Computed values

DFT-r2SCAN run on MnCo2Ga3 (space group P4/mmm) finished: volume = 12.4 Å³/atom
r2SCAN+rVV10 run on Cs2Pd2Sb (space group R-3m) finished: volume = 41.5 Å³/atom
DFT-r2SCAN run on orthorhombic DyCrO3 finished: volume = 10.9 Å³/atom; vs experiment: volume 11.01 Å³/atom (diffraction)
DFT-r2SCAN run on CeCuGe2 (space group Cmcm) finished: volume = 19.5 Å³/atom
DFT-r2SCAN run on CaBe2N2 (space group I4/mcm) finished: volume = 10.5 Å³/atom; vs experiment: volume 10.64 Å³/atom (diffraction)
r2SCAN+rVV10 run on Lu5In4 (space group P63/mcm) finished: volume = 25.1 Å³/atom
r2SCAN+rVV10 run on ZrTi2Ga5 (space group P4/mbm) finished: volume = 16.2 Å³/atom
r2SCAN+rVV10 run on CaPdPb (space group Pnma), no spin finished: volume = 23.4 Å³/atom; vs experiment: CaPdPb (P-62m): volume 23.00 Å³/atom (diffraction)
r2SCAN+U run on PtVO4 (space group I41md) finished: volume = 10.4 Å³/atom
r2SCAN+rVV10 run on ordered Mg0.8Zn0.2Se (space group R3m) finished: volume = 25.3 Å³/atom
B3LYP run on Mg26ZnSe27 (space group Fm-3m) finished: volume = 21.1 Å³/atom
DFT-r2SCAN run on DyCuGa (space group C2/m) finished: volume = 18.7 Å³/atom
optB86b-vdW run on KNbOI4 (space group C2) finished: volume = 32.4 Å³/atom
DFT-r2SCAN run on ZrV2 (space group P63/mmc) finished: volume = 17.0 Å³/atom; vs experiment: ZrV2 (Fd-3m): volume 17.15 Å³/atom (diffraction)
r2SCAN+rVV10 run on BaMgF4 (space group Cmcm) finished: volume = 13.9 Å³/atom; vs experiment: BaMgF4 (Cmc21): volume 14.44 Å³/atom (100 K, diffraction)
DFT-r2SCAN run on Al2Te3 (space group Cc) finished: volume = 32.5 Å³/atom
DFT-r2SCAN run on IrIn3 (space group Pnma) finished: volume = 20.9 Å³/atom
DFT-r2SCAN run on ordered LiMg0.5Zn0.5 (space group F-43m) finished: volume = 17.2 Å³/atom
DFT-r2SCAN run on Tm2MoO6 (space group C2/c) finished: volume = 12.2 Å³/atom; vs experiment: volume 12.45 Å³/atom (diffraction)
DFT-r2SCAN run on Ni6CuAl (space group P4/mmm) finished: volume = 10.8 Å³/atom
DFT-r2SCAN run on Ca4PtGa3 (space group Amm2) finished: volume = 25.5 Å³/atom
optB86b-vdW run on ZrW2O8 (space group P-3m1) finished: volume = 16.1 Å³/atom; vs experiment: ZrW2O8 (P213): volume 17.44 Å³/atom (diffraction)
DFT-r2SCAN run on Sr3Ag4Ge4 (space group Immm) finished: volume = 23.9 Å³/atom
r2SCANh run on LaY17Ir6O36 (space group P1) finished: volume = 13.6 Å³/atom
DFT-PBEsol run on Ti2TaC3 (space group Pnma) finished: volume = 10.3 Å³/atom
DFT-r2SCAN run on ordered MgTe0.25Se0.75 (space group R3m) finished: volume = 28.1 Å³/atom
r2SCAN+rVV10 run on Pd2S3 (space group Pmmn) finished: volume = 21.2 Å³/atom
r2SCAN+rVV10 run on Ge4(CO3)Cl6·H2O (space group P21/m) finished: volume = 17.6 Å³/atom
DFT-r2SCAN run on CaNiIn4 (space group Pmma) finished: volume = 22.5 Å³/atom; vs experiment: CaNiIn4 (Cmcm): volume 22.13 Å³/atom (diffraction)
DFT-r2SCAN run on ordered Mg0.75Cd0.25S (space group P-43m) finished: volume = 23.3 Å³/atom
r2SCAN+rVV10 run on PbAc4Se3 (space group I4/mmm) finished: volume = 33.7 Å³/atom
r2SCAN+rVV10 run on 2H-TaSe2, no spin finished: volume = 22.1 Å³/atom; vs experiment: TaSe2 (P63/mmc): volume 21.58 Å³/atom (diffraction)